Calculated properties

Task: estimate the r2SCAN meta-GGA result for the calcium cobalt aluminum silicide Ca₃Co₂Al₄Si₇ (P3̄m1).
Answer: volume 18.4 Å³/atom

Task: estimate the r2SCAN meta-GGA result for the cesium sulfide Cs₂S₂ (Immm).
Answer: volume 43.1 Å³/atom
Experiment gives it a volume of 43.97 Å³/atom (diffraction).

Q: What does r2SCAN meta-GGA give for B2 TiZn?
A: The volume is 15.2 Å³/atom.

Task: estimate the r2SCAN meta-GGA result for the Y-Ni-In compound Y₂Ni₆In (I4₁/amd).
Answer: volume 14.6 Å³/atom

Task: estimate the DFT-LDA result for the rubidium lead fluoride RbPbF₃ (Pnma).
Answer: volume 19.4 Å³/atom

Task: estimate the r²SCAN+rVV10 result for the iron palladium sulfide Fe₂PdS₆ (P2₁/c).
Answer: volume 14.4 Å³/atom

Q: What does DFT (PBE) give for Cs2Ni3RhAs4 (P-4m2)?
A: The volume is 23.9 Å³/atom.

Q: What does r²SCAN+rVV10 give for Cl₂Cs₂F₂Pd (Cmmm)?
A: The volume is 27.1 Å³/atom.

Task: estimate the r²SCAN+rVV10 result for Ca3NCl3 (Pm-3m).
Answer: volume 21.9 Å³/atom

Task: estimate the r2SCAN meta-GGA result for the lutetium tantalum oxide LuTaO₄ (I4₁/a).
Answer: volume 11.9 Å³/atom
In the lab, LuTaO4 (P2/c) shows a volume of 11.92 Å³/atom (diffraction).

Task: estimate the r2SCAN meta-GGA result for CdO₅Se₂ (C2/c).
Answer: volume 15.2 Å³/atom
As measured, CdO5Se2 (C2/c) has a volume of 14.89 Å³/atom (298 K, diffraction).

Task: estimate the r2SCAN meta-GGA result for BaRh2B2 (I4/mmm).
Answer: volume 17.5 Å³/atom
Experiment gives it a volume of 17.24 Å³/atom (diffraction).

Task: estimate the DFT (PBE) result for the cesium scandium ruthenium telluride CsSc₄Ru₂Te₂ (P4/mmm).
Answer: volume 27.5 Å³/atom

Q: What does r2SCAN meta-GGA give for the strontium gallium carbide SrGaC₃ (R3̄m)?
A: The volume is 15.2 Å³/atom.

Task: estimate the r2SCAN meta-GGA result for the copper mercury gallium chloride Cu₇Hg₂Ga₇Cl₃₂ (P1).
Answer: volume 26.6 Å³/atom

Q: What does r2SCAN meta-GGA give for the Mg-Hg compound Mg₂Hg (Pnma)?
A: The volume is 20.9 Å³/atom.
In experiments on Mg2Hg (Pnma), the volume is 21.05 Å³/atom (diffraction).

Task: estimate the r2SCAN meta-GGA result for SrBeF4 (Pnma).
Answer: volume 12.1 Å³/atom

Task: estimate the r2SCAN meta-GGA result for ScRh6P4 (P-6).
Answer: volume 14.0 Å³/atom

Q: What does r2SCAN meta-GGA give for CdP2O6 (C2/c)?
A: The volume is 13.6 Å³/atom.
Experiment gives CdP2O6 (C2/c) a volume of 13.41 Å³/atom (296 K, diffraction).

Task: estimate the r²SCAN+D4 result for the tantalum niobium oxide TaNbO₅ (Cm).
Answer: volume 13.8 Å³/atom

Q: What does r²SCAN+rVV10 give for CeHN₃Th (P3m1)?
A: The volume is 13.6 Å³/atom.

Q: What does r2SCAN meta-GGA give for the Lu-Y-Pt-In compound Lu₃Y₂Pt₂In (Cmcm)?
A: The volume is 24.3 Å³/atom.

Q: What does r2SCAN meta-GGA give for the La-Ti-Sn-Bi compound LaTi₃SnBi₃ (Fmmm)?
A: The volume is 24.4 Å³/atom.

Task: estimate the vdW-DF3-opt2 result for GeO₂Sn (P1̄).
Answer: volume 18.0 Å³/atom